According to HSE06+BSE, HgBrI [Cmc21] has a median optical excitation energy of 5.883 eV.

According to PET-OMat-S (machine-learned potential), α-UCdO4 has a cell volume per atom of 13 Å^3/atom. In the lab, UCdO4 (Cmmm) shows a volume of 14.09 Å³/atom (diffraction).

At the PET-MAD-S 1.6+D3(BJ) (machine-learned potential) level, C7Cl5N [Pc] shows a bulk elastic modulus of 9 GPa.

According to r²SCAN, ordered Hf0.5Zr0.5B [P4/mmm] has a ΔH_f of -0.5 eV atom⁻¹.

At the PET-OMat-S (machine-learned potential) level, BaSe [P63mc] (remark: doubtful: the cell is unstable against strain in DFT) shows an elastic stiffness constant C11 of 24.52 GPa, an elastic stiffness constant C12 of 46.84 GPa, an elastic stiffness constant C13 of 5.55 GPa, an elastic stiffness constant C33 of 31.32 GPa and an elastic stiffness constant C44 of 7.07 GPa.

According to PET-MAD-S 1.6 (machine-learned potential), Cd8Ge [I4/mmm] has a Hill-averaged shear modulus G_H of 3.77 GPa, a Young's modulus E in the Hill approximation of 11.06 GPa, an elastic stiffness constant C11 of 62.48 GPa, an elastic stiffness constant C12 of 61.95 GPa, an elastic stiffness constant C13 of 45.45 GPa and an elastic stiffness constant C33 of 79.20 GPa.

According to rVV10, Hf4Te3SeH4I4 [R3m] has a cell volume per atom of 23 Å^3/atom.

At the HSE level, Cu2MgGeS2Se2 [C2] shows a ΔH_f of -0.7 eV atom⁻¹.

At the HSE level, ordered Ga2S0.5Te2.5 [C2/m] shows a calculated band-gap energy of 0.0 eV.

According to v2-sregTM, CrPt2In [P4/mmm] has a highest spin moment of any atom of 3.553 Bohr magnetons.

At the SCAN level, NiAl3 [Pmmm] (under biaxial strain of +0.8% in the (001) plane) shows a cell volume per atom of 14 Å^3/atom.

According to TM, UCuGa [P63/mmc] has a magnetization M of 0.9 Bohr magnetons per atom.

At the r²SCAN level, Hf2CoAl4 [Cm] shows a ΔH_f of -0.3 eV atom⁻¹.

According to GGA-PBEsol, LaMnSiN [P4/nmm] has a magnetization M of 0.3 Bohr magnetons per atom.

According to r²SCAN, ordered TiSi1.25Ge0.75 [Cm] has a ΔH_f of -0.5 eV atom⁻¹.

At the r²SCAN level, Ba6SSe3Te2 [C2/m] (-2.4% biaxial strain in the (100) plane) shows an E_strain of 14.58 meV per atom and a mean in-plane stress (negative in compression) of -2.606 GPa.

At the HSE06+D3(BJ) level, Pd2SiS6 [C2/m] (remark: doubtful: it includes the strain energy of another functional's geometry) shows a ΔH_f of -0.5 eV atom⁻¹.

At the GGA-PBEsol level, MnGeO4 [C2/m] (remark: doubtful) shows an average electron effective mass of 0.91 m_e.

According to rev-vdW-DF2, VSe2 [R3m] (in the unit cell of TaSe2) has a mean nearest-neighbor separation of 2.526 angstrom and an avg. NN distance at the V site (6 neighbors) of 2.527 angstrom.

At the GGA-PBEsol level, Mo6Al7 [R-3m] shows an elastic stiffness constant C33 of 375.9 GPa, an elastic stiffness constant C44 of 82.00 GPa, a polycrystalline Poisson's ratio ν (Hill average) of 0.260, a polycrystalline P-wave velocity of 6.912 km s⁻¹, a transverse elastic wave velocity in the polycrystal of 3.937 km s⁻¹ and a θ_D from the mean sound velocity of 532.4 K.

According to HSE12s, CoIrNiSi6 [P3m1] has a calculated band-gap energy of 0.0 eV.

According to r²SCAN, HMnOCl [Cmc21] has a cell volume per atom of 13 Å^3/atom.

According to HSE06+D3, C22H14N2 [P21/c] (P = 2 GPa) has a calculated lowest direct bandgap of 2.777 eV and a reciprocal of the direction-averaged inverse hole effective mass of 1.870 m_e.

At the ωB97X level, Zn2P2O7 [P21/c] shows a calculated lowest direct bandgap of 11.69 eV.

At the PBEsol+DMFT level, La2Mn2CSi2 [C2/m] shows a max. long-lived d moment (PM state) of 0.507 Bohr magnetons, a max. d-shell μ_inst of 1.994 Bohr magnetons and a quasiparticle mass enhancement of 1.377.

According to DFT-LDA, RhCu2Al4 [Cmmm] (-1% biaxial strain in the (001) plane) has a DOS near E_F (about ±0.2 eV) of 0.243 states/eV per atom.

According to GGA-PBEsol, Mg2AlSbN4 [Pmn21] (uniaxial [001] strain of +1.5%) has a cell volume per atom of 13 Å^3/atom.

According to HSE, YPd2Al [P63/mmc] has a DOS near E_F (about ±0.2 eV) of 0.460 states/eV per atom, a Hill-averaged shear modulus G_H of 33.27 GPa, a Young's modulus E in the Hill approximation of 90.54 GPa, an elastic stiffness constant C11 of 158.2 GPa, an elastic stiffness constant C12 of 103.1 GPa and an elastic stiffness constant C13 of 77.01 GPa.

At the r²SCAN+D3(BJ) level, C3HClTe3 [P21/c] (P = 2 GPa) shows a reciprocal of the direction-averaged inverse hole effective mass of 1.135 m_e.

According to DFT-LDA, ordered Cd0.2Zn0.8O [Immm] (uniaxial [010] strain of +4.5%) has a cell volume per atom of 10 Å^3/atom.

According to r²SCAN, BAl3SbAs3 [P3m1] has a ΔH_f of -0.2 eV atom⁻¹.

At the HSEsol level, IrCoAl2 [P4/mmm] shows a calculated band-gap energy of 0.0 eV.